crystal, symmetry, case, experiment, theory, remark, result
Ga7P5Sb2, R3m, -, -, r²SCAN, -, E_f -0.4 eV/atom
CrGe2, P6222, on the lattice of CrSi2, -, SevenNet-l3i5 (machine-learned potential), without LO-TO splitting, maximum zone-center phonon frequency (no LO-TO splitting) 368 cm^-1
B3 beryllium telluride, -, shear strain of +4.5% between the [110] and [001] directions, "unstrained BeTe (F-43m): electronic permittivity = 6.9, refractive index = 2.65 (at 589 nm)", PBEsol, -, frequency of the lowest Γ-point optical mode (negative values denote imaginary frequencies) 456.7 cm^-1; mean clamped-ion dielectric constant 7.556; n∞ (orientational average) 2.749
Cs2PbF6, P-3m1, at 1.5 GPa, -, PBEsol, -, cell volume per atom 19 Å³/atom
InGa3Sb3As, "Pm, #6", -, -, PBEsol, -, cell volume per atom 28 Å³/atom
K2SrLa3Ca6, "I4mm, #107", -, -, SOGGA, -, E_f 0.2 eV/atom
NiPtAl2, "P4/mmm, #123", -, -, optB88-vdW, -, cell volume per atom 14 Å³/atom
Cu3Ni, "Pmm2, #25", cell parameters taken from Cu3Al, -, LDA, -, density of states within about 0.2 eV of the Fermi energy 0.475 states/eV per atom; mean carrier speed at the Fermi energy 4.725 10⁵ m/s
Y2HfN2, "C2/m, #12", -, -, HSE06+D3(BJ), -, cell volume per atom 16 Å³/atom
B2 ScAg, "Pm-3m, #221", -, volume = 19.86 Å³/atom (diffraction), PBEsol, -, cell volume per atom 19 Å³/atom
MnPd2, "C2/m, #12", -, -, LDA, not the ground state, net magnetic moment μ 1.5 μ_B/atom
InGaN2, R-3m, -0.8% biaxial strain in the (10-10) plane, -, PBEsol, doubtful, mean clamped-ion dielectric constant 9.429; n∞ (orientational average) 3.071
NbIrTiAl, "F-43m, #216", -, -, LDA, not the ground state, net magnetic moment μ 0.3 μ_B/atom
Pt2Mo-type VNi2, -, -, -, LDA (VWN), -, density of states within about 0.2 eV of the Fermi energy 0.864 states/eV per atom; mean carrier speed at the Fermi energy 3.486 10⁵ m/s
YRhH6, "R-3m, #166", -, -, PBEsol, -, electron effective mass m* 0.51 m_0
Cs2SnCl4Br2, C2/m, -, -, r2SCAN+D3(BJ), doubtful, mh* (harmonic average over directions) 2.127 m_0
MnCdCl2, C2/m, -, -, HSE06, doubtful: it relaxed to a cell whose proportions differ from the given one's by over 8%, cell volume per atom 31 Å³/atom
NaGaSeTe, "I212121, #24", -, -, PBEsol, -, E_f -0.7 eV/atom
barium zincate, "Cmcm, #63", -1.5% equibiaxial strain in (001), unstrained BaZnO2 (P3121): volume = 16.84 Å³/atom (diffraction), PET-OMAD-S (machine-learned potential), -, cell volume per atom 15 Å³/atom
ordered Mg0.4Zn0.6O, "I-4m2, #119", -, "Mg0.4Zn0.6O (alloy, wurtzite, P63mc): optical gap = 4.35 eV (film, 298 K, direct-gap plot, excitonic edge, barrier layer, optical transmittance)", LDA, -, "calculated direct gap Eg,dir 1.640 eV"
MnPd5P, "P4/mmm, #123", -, "saturation moment per atom = 0.5714 μB (anti-CeCoIn5-type tetragonal, powder, 2 K, isothermal magnetization)", PBEsol, -, net magnetic moment μ 0.6 μ_B/atom
ScNbS4, "P2/c, #13", -, -, HSE06, -, E_f -1.3 eV/atom
Pb3SnS2Se2, Cmmm, -, -, PBEsol, -, frequency of the lowest Γ-point optical mode (negative values denote imaginary frequencies) -66.27 cm^-1
La2Rh3Pt, "R-3m, #166", -, -, r²SCAN, -, ρλ figure of merit for c-axis transport 15.24 10⁻¹⁶ Ω m²
KLiTa2O6, Fm-3m, -, -, HSE06, -, calculated band gap Eg 3.7 eV
ZnInGaSe4, "I-4, #82", -, -, N12, -, electron effective mass m* 0.13 m_0
Cu2AlGaSTe3, P1, -, -, PET-MAD-S 1.6 (machine-learned potential), -, E_f -0.5 eV/atom
Y3As2Bi, "P-3m1, #164", +1.6% equibiaxial strain in (0001), -, r²SCAN, -, density of states within about 0.2 eV of the Fermi energy 0.139 states/eV per atom; elastic strain energy 5.437 meV atom⁻¹; mean biaxial stress (tension positive) 1.975 GPa
Ba3Sr3As2PBr3, "Cm, #8", -, -, HSE06, -, "calculated direct gap Eg,dir 2.116 eV"
Mg2AuAg, "Fm-3m, #225", -, -, r2SCAN+SOC, -, E_f -0.4 eV/atom
Ge3Te4, R-3m, on the lattice of Sn3Te4, -, rVV10, -, density of states within about 0.2 eV of the Fermi energy 0.938 states/eV per atom
ordered Mg0.75Zn0.25O, "R-3m, #166", -, -, r²SCAN, -, E_f -2.7 eV/atom